Calculated properties

In4Al3As6Sb (space group Cm), neutral As-site vacancy (site 3 of 6), 42-atom supercell, referenced to the pure elements | SevenNet-l3i5+D3(BJ) (machine-learned potential) | E_f 1.51 eV
SnGeBi4Te8 (space group Cm) | r2SCAN+D3(BJ) | mean interlayer distance 14.22 Å
6R-CaSi2 (space group R-3m), (11-20) surface, 5.8 Å film | GGA-PBEsol | computed energy band gap 0.00 eV; vs lab value: bulk CaSi2 (6-layer polytype, R-3m): band gap = 0 eV (metallic, no gap)
chalcopyrite CdGeAs2 (space group I-42d), Li substituting for Cd, 1 in 8 | r2SCAN+SOC (remark: doubtful: it includes the strain energy of another functional's geometry) | energy of substitution -0.08 eV
ScHfGa6 (space group P4/mmm) | SOGGA | density of states within about 0.4 eV of the Fermi energy 0.324 states/eV per atom
Ti2Ru3Ni2Al3 (space group C2/m), (110) surface, 8.0 Å film | SCAN+rVV10 (remark: doubtful: it includes the strain energy of another functional's geometry) | specific surface energy 2.81 J m-2
Hf4Ta3C7 (space group C2/m) | rev-vdW-DF2 | volume per atom 11.7 Å3/atom
Ru2Rh2NiAl5 (110) surface (space group P4mm), 6.3 Å slab | r²SCAN | work function φ 4.81 eV
ZrIn2 (001) surface (space group I4_1/amd), 6.8 Å slab | GGA-PBEsol | work function φ 4.03 eV
La2IrNi4Sb3 (space group P-4m2), substitutional Sn impurity at the Sb site (4-fold site), 16.7% Sn-doped | SOGGA | density of states within about 0.4 eV of the Fermi energy 0.884 states/eV per atom
Al2Nb2C3 (space group C2/m) | RPA@r2SCAN | ΔH_f -0.07 eV/atom
Au8In (space group C2/m), (100) surface, 8.6 Å film | r²SCAN (remark: doubtful) | density of states within about 0.2 eV of the Fermi energy 0.323 states/eV per atom
InGaAl2N4 (space group P3m1), neutral N-site vacancy (site 5 of 8), 48-atom supercell, referenced to the pure elements | r2SCAN+rVV10 | E_f 5.74 eV
WCr4Al (space group F-43m), substitutional Sb impurity at the Cr site, site fraction 1/16 | rMS-RPBEl (remark: doubtful: it includes the strain energy of another functional's geometry) | energy of substitution 1.69 eV
Ti5Ga11 (space group P4mm) | GGA-PBEsol | elastic modulus C33 210.1 GPa | elastic modulus C44 73.58 GPa | ν (Hill average) 0.235
Mg2Pb4S3Se3 (space group P1), substitutional Sb impurity at the S site (site 2 of 3), site fraction 1/6 | GAM (remark: doubtful: it includes the strain energy of another functional's geometry) | energy of substitution 2.30 eV
SrNi4In2 (space group I4/mcm) | r²SCAN | density of states within about 0.4 eV of the Fermi energy 0.868 states/eV per atom
Ca2PtAu (space group Amm2) | CHGNet 0.3.0 (machine-learned potential) | volume per atom 24.6 Å3/atom
ZnGa2SnO6 (space group P-3m1), neutral Sn-on-Zn antisite, 40-atom cell, from the pure elements | SevenNet-0 (machine-learned potential) | E_f -0.34 eV
SrSn2Te3 (010) surface (space group C2/m), 20.5 Å slab | HSE | ionisation energy 5.08 eV
Ru5Pt2 (space group Immm), (010) surface, 9.5 Å film | HSE | computed energy band gap 0.00 eV
GdNi2O4 (space group I4_1/a) | PBEsol+DMFT | maximum PM-phase persistent d-shell moment 0.551 μ_B | maximum equal-time d-shell moment 1.247 μ_B
RhIr2Te6 (space group C2/m), substitutional Sb impurity at the Ir site, site fraction 1/12 | GGA-PBEsol | energy of substitution 1.72 eV
ScAlN2 (space group R3m), neutral N-site vacancy (next to 3 Al and 1 Sc), 32-atom supercell, referenced to the pure elements | HSE (remark: doubtful: it includes the strain energy of another functional's geometry) | E_f 4.60 eV
TaNb2Si2 (space group P4/mbm) | GGA-PBEsol | elastic modulus C33 315.9 GPa | elastic modulus C44 142.4 GPa | ν (Hill average) 0.254 | polycrystalline longitudinal elastic wave velocity v_l 6.474 km s⁻¹ | v_t (polycrystal) 3.720 km s⁻¹ | Debye characteristic temperature from elastic data 493.0 K
CaYRhPd (space group F-43m), Li substituting for Pd, 1 in 8 | HSE (remark: doubtful: it includes the strain energy of another functional's geometry) | energy of substitution 1.49 eV
4H-SiC, substitutional Nb impurity at the Si site (site 1 of 2), site fraction 1/16 | PET-OMat-S (machine-learned potential) | energy of substitution 2.62 eV
Sc5Ag4Al (space group P4/mmm) | DFT-LDA | computed energy band gap 0.00 eV
LaIrSn (space group P-62m) | GGA-PBEsol | density of states within about 0.2 eV of the Fermi energy 0.635 states/eV per atom
Y3PdAl3Si2, film, in (10-10) orientation,, approximately 12 Å thick, indexed in the ordered unit cell, with La on the outermost Y sites | vdW-DF3-opt2 | work function φ 2.60 eV
Rh3NiZn4 (space group P4/mmm) | HSE | elastic modulus C33 250.2 GPa | elastic modulus C44 104.2 GPa | ν (Hill average) 0.303
Pt2AuAg8 (space group C2/m) | EAM (force field) | volume per atom 16.3 Å3/atom